Computed values

crystal  symmetry  system  method  result  experimental value
CF-type monocalcium aluminate  -  Al-on-Ca antisite defect (Al_Ca)  the study of a defect (r2SCAN, against HSE06's band edges)  E_form (mid-gap Fermi level, growth conditions favoring the defect) 0.44 eV  -
La3NbO7  Cmcm  -  G0W0 with spin-orbit coupling  theoretical band gap E_g 4.85 eV  La3NbO7 (phase not stated): band gap = 3.9 eV (powder)
red bronze KMo3O9  C2/m  -  DFT (r2SCAN)  mass density 4.38 g/cm^3; E_hull (compound itself excluded from the hull) 19 meV atom⁻¹; crystal binding energy relative to isolated atoms 5.49 eV atom⁻¹  -
cubic Na3SbSe4  I-43m  -  DFT (r2SCAN)  volume per atom 26.3 Å³/atom  volume = 26.38 Å³/atom (diffraction)